1. ordered Cd0.75Zn0.25S (Cm): DFT-PBEsol volume 23.3 Å³ per atom
2. Hf3ZrS8 (P2/m), sheet, 2 layers: HSE06@PBE ionization potential 6.88 eV
3. TaVO5 (P21/m), (010) surface, 9.3 Å film: PET-OMAD-S+D3(BJ) (machine-learned potential) surface energy 0.96 J/m²
4. InAuSb2 (P3m1), neutral antisite antimony on the indium sublattice, 36-atom supercell, referenced to the pure elements: DFT-PBEsol defect formation energy -0.18 eV
5. YIn2Ga9N12 (P1): DFT-PBE energy of mixing from InGa3N4 and YGa3N4 in the Pm structure 0.532 meV/atom
6. L10 NiFe (P4/mmm): EAM (force field) volume 10.3 Å³ per atom [experimental value: volume 11.49 Å³/atom (diffraction)]
7. ZrWSi (Ima2), (0 1 0) surface plane, film 12.5 angstroms in thickness: DFT-PBEsol surface energy 2.93 J/m²
8. InGaS2 (R3m): vdW-DF bulk modulus 23 GPa
9. ZnSiN2 (R3m), (11-20) surface plane, film 4.6 angstroms in thickness: DFT (LDA) (remark: doubtful: it includes the strain energy of another functional's geometry) surface energy 1.95 J/m²
10. ZrTa2C3 (P-3m1), (10-10) surface plane, film 5.5 angstroms in thickness: DFT-PBEsol work function 4.56 eV
11. Fe3Co2Ni (P2/m): DFT-r2SCAN net moment 2.24 μB per atom
12. Mg2GeHfO6 (R3), neutral magnesium-site vacancy (site 2 of 2), 40-atom supercell, referenced to the pure elements: DFT-r2SCAN defect formation energy 9.50 eV
13. Na2TaNbO6 (R3): SevenNet-0 (machine-learned potential) volume 12.4 Å³ per atom
14. CoSe (P63/mmc): DFT-PBE computed band gap 0.00 eV
15. ScInGa2O6 (P-3m1), neutral oxygen-site vacancy (next to 1 Ga and 3 Sc), 30-atom supercell, referenced to the pure elements: DFT-PBE (remark: doubtful: it includes the strain energy of another functional's geometry) defect formation energy 4.98 eV
16. rhombohedral KNbO3, chlorine atom occupying an oxygen lattice site, x_Cl = 8.33%: WC computed widest gap near the Fermi level 1.528 eV, computed gap between filled and empty levels 0.000 eV
17. Al2Cu (Immm), (1 1 0) surface plane, film 4.5 angstroms in thickness: DFT-PBE computed band gap 0.00 eV [experimental value: bulk Al2Cu (Al2Cu type, I4/mcm): band gap 0 eV (a metal, no gap)]
18. 3R-CuInO2, (10-10) surface plane, film 5.7 angstroms in thickness: PBE+D3 work function 5.46 eV
19. Zr6C2PN (R3): optB88-vdW energy of formation -1.06 eV per atom
20. rhombohedral Bi2Se3 (R-3m), sheet, 1 layer: DFT-r2SCAN ionization potential 6.20 eV
21. LaScTa2O8 (C222): DFT-PBEsol (remark: doubtful) hole mass (harmonic mean over directions) 2.073 m_e
22. TiAl (P-6m2), (11-20) surface plane, film 7.1 angstroms in thickness: DFT-PBE (remark: doubtful: it includes the strain energy of another functional's geometry) surface energy 1.52 J/m²
23. Al3PAsSb (Imm2), (010) surface, 8.2 Å film: DFT-PBE surface energy 0.64 J/m²
24. hexagonal LaCl3 (P63/m): PET-OMAD-S+D3(BJ) (machine-learned potential) energy of formation -2.09 eV per atom [experimental value: formation enthalpy -1071 kJ/mol (hexagonal)]
25. Ir3Rh (I4/mmm), (1 0 0) surface plane, film 3.8 angstroms in thickness: DFT-PBEsol mean distance to the nearest neighbour 2.572 Å, distance between the film's outermost nuclei 2.034 Å, shortest distance between two atoms 2.567 Å
26. In2GaP3 (P3m1), (11-20) surface plane, film 4.1 angstroms in thickness: DFT-PBEsol surface energy 0.57 J/m²
27. ordered Mg0.5Cd0.5Se (P3m1): LAK volume 28.5 Å³ per atom
28. Ga3As2Sb (I-4m2), (1 0 0) surface plane, film 6.2 angstroms in thickness: DFT-PBE (remark: doubtful: it includes the strain energy of another functional's geometry) surface energy 0.51 J/m²
29. GeSi11 (P1): RPBE volume 21.0 Å³ per atom
30. SnPbSi6C4Ge4 (Pm): PW91 (remark: doubtful: it includes the strain energy of another functional's geometry) energy of mixing from SnSi3C2Ge2 and PbSi3C2Ge2 in the Pm structure 42.38 meV/atom
31. TiNbCN (P3m1), (11-20) surface, 4.4 Å film: vdW-DF-cx work function 3.49 eV
32. Ba2TiSnO6 (Fm-3m): DFT-r2SCAN bulk modulus 172 GPa